Computed values

Compound, Space group, Case, measured, Functional, Remark, Result
costibite cobalt sulfoantimonide, -, "neutral S_Sb, 24-atom cell", -, DFT (PBEsol), -, mean outward shift of the defect site's first shell of neighbours -0.138 Å; largest shift of a host atom 0.215 Å
rhombohedral CdMgTe2, "R3m, rhombohedral", "(11-20)-oriented surface, 9.2 Å film", -, DFT (PBEsol), -, ionization potential 5.59 eV
orthorhombic dicesium telluride, "Pnma, orthorhombic", -, -, PET-OMAD-S (machine-learned potential), -, volume 50.1 Å³ per atom
hexagonal CuRh, "P-6m2, hexagonal", -, -, r2SCAN+rVV10, -, density of states within about 0.4 eV of the Fermi level 1.027 states/eV per atom; spin polarisation near the Fermi level -36.40 %; largest spin moment on one atom 0.566 μB
C1b CoMnSb, -, "(110)-oriented surface, 10.3 Å film", -, DFT (PBE), -, mean distance to the nearest neighbour 2.466 Å; distance between the film's outermost nuclei 8.584 Å; shortest distance between two atoms 2.320 Å
orthorhombic boron nitride, "Fmm2, orthorhombic", "2D slab, 3 layers", "BN (cubic, F-43m): electron affinity -0.3 eV", rSCAN, -, electron affinity 1.67 eV
hexagonal nickel monoselenide, -, -, volume 15.55 Å³/atom (diffraction), DFT-LDA, -, volume 14.3 Å³ per atom
AlF3, Pm-3m, -, AlF3 (R-3c): band gap 11.0 eV (approximate value), PW91, -, computed band gap 7.83 eV
CrTaO4, Cmmm, -, "CrTaO4 (alloy, P42/mnm): band gap 2.82 eV (UV-vis diffuse reflectance)", DFT (PBEsol), -, computed band gap 0.00 eV
rhombohedral Zn5Se4Te, "R3m, rhombohedral", "(11-20)-oriented surface, 6.0 Å film", -, DFT-LDA, -, computed band gap 1.69 eV
tetragonal PdK2H4, "I4/mmm, tetragonal", "neutral V_H (2-fold site), 35-atom cell, from the pure elements", -, DFT (PBE), doubtful: it includes the strain energy of another functional's geometry, defect formation energy 0.25 eV
zirconium oxide, -, "slab cut parallel to the (100) plane, about 7 Å thick", -, r2SCAN meta-GGA, -, ionization potential 6.12 eV
MgCdZn2S4, P3m1, "(11-20) surface, 3.9 Å film", -, DFT (PBEsol), -, surface energy 0.41 J/m²
orthorhombic WGeSi, "Cmcm, orthorhombic", "(001)-oriented surface, 6.9 Å film", -, PW91, -, density of states within about 0.2 eV of the Fermi level 0.638 states/eV per atom
cubic Cd4TeSe3, "P-43m, cubic", -, -, DFT (PBEsol), -, energy of mixing from CdTe and CdSe in the F-43m structure 10.59 meV/atom
HFeSe2, Pnma, "(100) surface, 11.9 Å film", -, DFT (PBE), doubtful, density of states within about 0.2 eV of the Fermi level 0.746 states/eV per atom
rhombohedral TaHf3C4, "R-3m, rhombohedral", "B_C (next to 6 Hf), 1 in 16", -, SCAN, doubtful: it includes the strain energy of another functional's geometry, substitution energy 1.36 eV
rhombohedral ZnScInO4, "R3m, rhombohedral", "neutral Sc_Zn, 28-atom cell, from the pure elements", -, r2SCAN meta-GGA, -, defect formation energy -3.76 eV
tetragonal NbVO4, "I-4m2, tetragonal", "(100)-oriented surface, 7.7 Å film", -, DFT (PBE), -, net moment 0.32 μB per atom
tetragonal InAl2SrLiP4, "P-42m, tetragonal", -, -, DFT (PBE), doubtful: it includes the strain energy of another functional's geometry, energy of formation -0.54 eV per atom
triclinic AlGa4PAs4, "P1, triclinic", "neutral V_As (site 3 of 4), 30-atom cell", -, r2SCAN meta-GGA, doubtful, net spin moment of the cell 0.326 μB; largest spin moment on one atom 0.050 μB
MnP-type platinum monogermanide, -, "(100)-oriented surface, 11.4 Å film", -, DFT (PBE), doubtful, density of states within about 0.2 eV of the Fermi level 0.305 states/eV per atom
monoclinic TaAsP, "C2/m, monoclinic", -, -, PET-OMat-S (machine-learned potential), -, bulk modulus 129 GPa
tetragonal BaSrH4, "P4/mmm, tetragonal", -, -, PET-OMat-S (machine-learned potential), -, volume 19.1 Å³ per atom
monoclinic Al3Ga2AsSb4, "Cm, monoclinic", "neutral Ga_i, 30-atom cell", -, DFT (PBEsol), -, largest shift of a host atom 0.128 Å
Rh2O3, R-3c, "(0001) surface, 14.0 Å film", -, DFT (PBE), -, ionization potential 4.95 eV
open-framework Si (Si24), Cmcm, "neutral Si vacancy (site 3 of 3), 36-atom cell, from the pure elements", -, DFT (PBE), -, defect formation energy 3.38 eV
L-antimony(III) oxide fluoride, -, "Se_F, 1 in 8", -, PBE+D3(BJ), -, substitution energy 4.59 eV
monoclinic In4AsSb2P, "Pm, monoclinic", -, -, r2SCAN meta-GGA, -, highest zone-centre vibration of the computed cell 291.3 cm⁻¹; energy of mixing from In4AsSb3 and In4AsP3 in the Amm2 structure 32.28 meV/atom
orthorhombic VTi2HfO8, "Cmm2, orthorhombic", "Bi_Ti (site 2 of 2), 1 in 4", -, r2SCAN meta-GGA, doubtful, substitution energy 6.66 eV
Heusler ZnCo2Ge, -, "(110)-oriented surface, 8.0 Å film", -, DFT-LDA, -, surface energy 1.73 J/m²
cubic Sn2Ir, "Fm-3m, cubic", "(110)-oriented surface, 4.5 Å film", -, DFT (PBEsol), -, work function 4.60 eV